Crystal, Space group, Theory, Remark, Result, measured
LuYO2(O2), Cm, DFT-HSE06, -, calculated least direct gap 5.90 eV; calculated band gap with spin-orbit coupling 5.84 eV, -
CsTmW2O8, C2/c, DFT-HSE06, 4f levels left out, calculated least direct gap 5.01 eV; calculated band gap with spin-orbit coupling 4.95 eV, -
Al2Si2O7, P21/c, DFT-HSE06, -, calculated least direct gap 7.17 eV, -
perovskite YbVO3, -, DFT-HSE06, -, calculated least direct gap 1.42 eV, -
ZnSiAsP, I212121, DFT-HSE06, -, calculated least direct gap 1.89 eV; calculated band gap with spin-orbit coupling 1.82 eV; density 4.07 g/cm³; energy above competing phases 8 meV/atom, -
LuVO4, Cmcm, DFT-HSE06, -, calculated least direct gap 4.99 eV; density 5.54 g/cm³; energy above competing phases 59 meV/atom, "LuVO4 (I41/amd): band gap 3.76 eV (optical absorption); LuVO4 (zircon-type, I41/amd): density 6.266 g/cm³ (single crystal, 296 K, X-ray density, single-crystal X-ray diffraction)"
KLaO2, R-3m, DFT-HSE06, -, calculated least direct gap 5.23 eV, -
Ag2GaAlTe4, I-4, DFT-HSE06, -, calculated least direct gap 1.59 eV; calculated band gap with spin-orbit coupling 1.37 eV, -